First-principles data

NbWTe4 in P-6m2, neutral Te vacancy (next to 3 W), 24-atom cell, from the pure elements; rev-vdW-DF2; ΔEf 3.18 eV
Cu2InGaO4 in Pmma; PBEsol; calculated widest band gap in the vicinity of the Fermi level 0.491 eV; calculated highest occupied to lowest unoccupied eigenvalue gap 0.491 eV
fcc Ir in Fm-3m, Co substituting for Ir, 1 in 27; PET-OMat-S (machine-learned potential); substitution energy E_sub 0.14 eV
KAlSeTe in Fmmm; PBE; calculated widest band gap in the vicinity of the Fermi level 2.181 eV; calculated highest occupied to lowest unoccupied eigenvalue gap 2.181 eV
ScAlN2(11-20) in No. 156, 10.0 Å film; WC (remark: doubtful: it includes the strain energy of another functional's geometry); surface formation energy 1.52 J/m²
CsI in Fm-3m, Cl substituting for I, 1 in 16; PBE (remark: doubtful: it includes the strain energy of another functional's geometry); substitution energy E_sub -0.53 eV
Ge3C(11-20) in No. 156, 3.6 Å film; PBEsol; calculated band-gap energy 0.00 eV
GeSi3 in No. 6, neutral point defect Va_Si (site 1 of 9), 24-atom cell, Si-rich; rVV10 (remark: doubtful: it includes the strain energy of another functional's geometry); ΔEf 2.74 eV
3R-WS2, 2D sheet, 1 layer; rSCAN; ionisation energy 5.94 eV; vs measured: WS2 (R3m): ionisation energy = 5.74 eV (film, 1 layer)
TiNbAl6 in No. 123, point defect Zn_Al (next to 8 Al and 4 Nb), 1 in 24; r²SCAN; substitution energy E_sub 0.55 eV
Sr2AuC(001) in No. 63, 5.0 Å film; PBE; density of states N(E) averaged over approximately EF ± 0.2 eV 1.598 states/eV per atom
AuGa in Pnma, (001) surface, 16.1 Å film; PBE; vacuum work function 4.10 eV
InAlPAs in No. 25; r²SCAN; GH 38.64 GPa; aggregate Young's modulus Y (VRH) 98.44 GPa; polycrystalline Poisson's ratio ν (Hill average) 0.274; polycrystalline P-wave velocity 5.401 km s⁻¹; polycrystalline shear wave velocity 3.015 km s⁻¹; θD from the mean sound velocity 345.5 K
Ca2SnGe in No. 38, point defect In_Sn, 25% In; PBEsol+D3; density of states N(E) averaged over approximately EF ± 0.4 eV 0.423 states/eV per atom
Al2InGaO6 in No. 146; SevenNet-l3i5 (machine-learned potential); volume per atom 10.0 Å^3/atom
GdCoNi4 in Cmmm; MACE-MPA-0 (machine-learned potential); volume per atom 13.8 Å^3/atom